{"compound": "triclinic CsK3Se5S", "space_group": "P1, No. 1", "method": "PET-OMAD-S+D3(BJ) (machine-learned potential)", "bulk modulus [GPa]": 23}
{"compound": "rhombohedral CSi3(11-20)", "space_group": "R3m, No. 160", "system": "thickness t = 8.5 Å", "method": "PBEsol", "electronic density of states near the Fermi level (within about 0.2 eV) [states/eV per atom]": 0.288}
{"compound": "monoclinic ordered Si0.25Ge0.75O2", "space_group": "P2, No. 3", "method": "SevenNet-0+D3(BJ) (machine-learned potential)", "mixing energy relative to GeO2 and SiO2 in the Pbcn structure [meV/atom]": 12.64}
{"compound": "orthorhombic W2MoSi6(010)", "space_group": "Fmmm, No. 69", "system": "thickness t = 7.9 Å", "method": "PBEsol", "remark": "doubtful: it includes the strain energy of another functional's geometry", "γ_surf [J m⁻²]": 2.66}
{"compound": "trigonal FeCo2(0001)", "space_group": "P-3m1, No. 164", "system": "thickness t = 12.3 Å", "method": "PBEsol", "work function [eV]": 5.11}
{"compound": "beta-indium(II) selenide", "space_group": "P63/mmc, No. 194", "system": "cadmium at the indium position (Cd_In), doped at 1 in 16, biaxially strained by -4.5% in the (0001) plane", "method": "HSE03", "remark": "doubtful", "total magnetization of the cell [Bohr magnetons]": 0.500, "largest local spin magnetic moment μ_spin [Bohr magnetons]": 0.035}
{"compound": "orthorhombic ordered PdGe0.5Si0.5(100)", "space_group": "Pmn21, No. 31", "system": "thickness t = 6.9 Å", "method": "PBE", "work function [eV]": 4.53}
{"compound": "monoclinic Mn2AlSb(001)", "space_group": "P21, No. 4", "system": "thickness t = 9.9 Å", "method": "PBE", "total magnetic moment per atom [μB per atom]": 1.36}
{"compound": "cobalt metal", "system": "(110)-oriented film, ~9 Å thick, outermost Co replaced by Pd", "method": "PBEsol", "electronic density of states near the Fermi level (within about 0.2 eV) [states/eV per atom]": 1.101, "spin polarisation in the vicinity of the Fermi level [%]": -66.62, "largest local spin magnetic moment μ_spin [Bohr magnetons]": 1.779}
{"compound": "tetragonal ordered Cd0.5Zn0.5Te", "space_group": "P-4m2, No. 115", "system": "bismuth at the tellurium position (Bi_Te), 25% Bi-doped", "method": "PBE0", "remark": "doubtful", "total magnetization of the cell [Bohr magnetons]": 0.035, "largest local spin magnetic moment μ_spin [Bohr magnetons]": 0.013}
{"compound": "trigonal SnSi5", "space_group": "P3m1, No. 156", "system": "neutral vacancy on the silicon sublattice (V_Si) (site 2 of 5), Sn-rich case, periodic cell with 24 atoms", "method": "SCAN", "remark": "doubtful: it includes the strain energy of another functional's geometry", "energy of formation [eV]": 3.71}
{"compound": "tetragonal In4AsP2Sb", "space_group": "P-42m, No. 111", "method": "PET-MAD-S 1.6 (machine-learned potential)", "bulk modulus [GPa]": 57}
{"compound": "GaAlAs2", "space_group": "P3m1", "system": "Ti substituting for Ga (site 3 of 3), 1 in 9", "method": "SevenNet-l3i5 (machine-learned potential)", "substitutional energy [eV]": -0.05}
{"compound": "ZnGaPS", "space_group": "R3m", "system": "N substituting for S, 1 in 7", "method": "PET-OMat-S (machine-learned potential)", "substitutional energy [eV]": 2.02}
{"compound": "orthorhombic SnHfS3", "space_group": "Pnma, No. 62", "method": "LDA", "volume per atom [Å3/atom]": 22.0, "experimental value": "volume = 23.42 Å³/atom (diffraction)"}
{"compound": "ferroelectric LN(11-20)", "space_group": "R3c, No. 161", "system": "thickness t = 10.4 Å", "method": "PBE", "average nearest-neighbour interatomic distance [Å]": 1.884, "height difference between the highest and lowest nuclei in the film [Å]": 9.798, "shortest interatomic distance [Å]": 1.778}